Computed values

Crystal, Symmetry, Case, Method, Remark, Result, measured
Co₂Ni₆Cu₃, "R3̄m, rhombohedral", -, DFT-r2SCAN, the magnetic order is undecided, max. atomic moment 2.00 μB; μ_0M 0.71 T; Fermi-level spin polarization magnitude 58 %; energy of the lowest non-ferromagnetic order relative to the ferromagnetic state 0.0 meV per magnetic atom, -
Ga₂BiAs, "I4̄2d, tetragonal", -, HSE06+D3, -, computed minimum direct band gap 0.15 eV; density 6.81 g cm⁻³; formation energy with respect to competing phases 43 meV per atom, -
scheelite-type YVO₄(001) surface, -, -, "HSE06, as a correction to r²SCAN+rVV10", -, HSE06 ionization potential 8.30 eV; depth of the HSE06 conduction band edge below the vacuum level at the most stable surface 3.90 eV, -
La2B4O9, P-1, -, "HSE06, of the electrons alone, at long wavelengths", -, birefringence Δn 0.045; index of refraction 1.824, -
Ca₄Sn₄O₁₁, "P1, triclinic", -, DFT-r2SCAN, -, density 5.38 g cm⁻³; formation energy with respect to competing phases 94 meV per atom; cohesive energy 5.13 eV atom⁻¹, -
inverse spinel NiMn₂O₄, "Imma, orthorhombic", -, DFT-r2SCAN, -, formation energy from the elements -1.8 eV atom⁻¹, -
AgCd₂GaSe₄, "I4̄2m, tetragonal", -, a fit to the RPA's screening (on r²SCAN's bands), -, range-separation parameter μ 1.19 Å⁻¹, -
ZnInGaO₄, "R3m, rhombohedral", Li atom occupying a Zn lattice site, "the study of a defect (r²SCAN, against HSE06's band edges, with one trapped carrier's self-interaction removed)", -, "defect formation energy (DFE) with E_F at the center of the band gap, under defect-favoring growth conditions 1.44 eV", -
In₄AsSe₃, "I4/mmm, tetragonal", neutral Se vacancy, r²SCAN+rVV10, -, change in net magnetic moment per vacancy 0.00 μB, -
L12 FePt₃(111) surface, "Pm3̄m, cubic", -, RPBE, "on (111), nearest to Pt", dissociative adsorption barrier of gas-phase H₂ (RPBE) 0.18 eV; E_TS for H₂ dissociation in RPBE 0.18 eV, -
HoFeO3, Pnma, -, r²SCAN+rVV10, 4f moments left out, max. atomic moment 3.80 μB; μ_0M 0.00 T; energy of the lowest non-ferromagnetic order relative to the ferromagnetic state -286 meV per magnetic atom, "ordered moment 7.5 μB (for Ho, 1.25 K, neutron powder diffraction), saturation magnetisation 0.00917 T (orthoferrite, weak net moment of canted antiferromagnet)"
Pa₂CCl₂, "R3̄m, rhombohedral", -, r²SCAN+D4, -, formation energy from the elements -1.5 eV atom⁻¹, -
Ca₂Au₃(010) surface, "Immm, orthorhombic", -, DFT-r2SCAN, -, vacuum work function 3.8 eV, -
Sr₂Al₆O₁₁, "Pnnm, orthorhombic", interstitial Cu atom, "r²SCAN, against HSE06's band edges", -, position of the defect's donor level below E_CBM 1.08 eV; energy separation between the deepest defect level and the nearest band edge 1.41 eV; acceptor level above the VBM 4.85 eV, -
Nd₃SbO₇, "Cmcm, orthorhombic", -, DFT-HSE06, 4f levels left out, computed minimum direct band gap 4.90 eV, -
Ca₂Ir₂Cu, "C2/c, monoclinic", -, DFT-r2SCAN, -, volume 20 Å^3/atom, -
ZnAl₂S₄(110) surface, "I4̄, tetragonal", -, r²SCAN+rVV10, -, surface formation energy 1.0 J/m^2, -
ScHfGe₄, "Amm2, orthorhombic", -, DFT-r2SCAN, -, magnetic moment per atom 0.0 Bohr magnetons per atom, -
KCu₂VSe₄, "Ama2, orthorhombic", -, r²SCAN+rVV10, -, density 4.62 g cm⁻³; formation energy with respect to competing phases -3 meV per atom; cohesive energy 3.91 eV atom⁻¹, -
NaGaCl₄(100) surface, "P2₁2₁2₁, orthorhombic", -, r²SCAN+rVV10, perhaps lowered by a distortion, surface formation energy 0.2 J/m^2, -
CaAs₂O₆, "P3̄1m, trigonal", -, DFT-r2SCAN, -, formation energy from the elements -1.9 eV atom⁻¹, -
SrCu₂GeS₄, "I4̄2m, tetragonal", -, r²SCAN+rVV10, -, volume 20 Å^3/atom, SrCu2GeS4 (P32): volume 20.81 Å³/atom (diffraction)
ordered Ta₀.₅Nb₀.₅O₂, "P2₁, monoclinic", -, HSEsol, -, volume 11 Å^3/atom, -
Fe₃Co₃Si₂, "Pmmm, orthorhombic", -, DFT-r2SCAN, -, B_0 226 GPa, -
Hf5Te, C2/m, -, DFT-r2SCAN, -, formation energy from the elements -0.1 eV atom⁻¹, -
MoAs, P-6m2, -, r²SCAN+rVV10, -, volume 16 Å^3/atom, -
Ag₂ZnSiTe₄, "I4̄, tetragonal", "neutral Te vacancy, Te-rich", r²SCAN+rVV10, -, E_form 2.1 eV, -
KLaSiS₄, "P2₁, monoclinic", -, DFT-HSE06, -, magnetic moment per atom 0.0 Bohr magnetons per atom, -
YFeSi, "P4/nmm, tetragonal", -, DFT-r2SCAN, -, density 5.20 g cm⁻³; formation energy with respect to competing phases 53 meV per atom; D(E_F) 0.34 per eV per atom, -
scheelite-type BaMoO₄, -, "ion: Cu, by: interstitial, directions: 1", "a search for hops corrected in HSE06 (with a learned potential, which alone relaxed some or all structures)", -, HSE06 migration barrier of interstitial Cu along the lowest-energy path 0.562 eV, -
Ni₄Al₃Si(211) surface, "Im3̄m, cubic", spin-unpolarized, DFT-r2SCAN, -, vacuum work function 4.7 eV, -
Tl₃ErSe₃(101) surface, "P2₁/m, monoclinic", -, DFT-r2SCAN, -, surface formation energy 0.1 J/m^2, -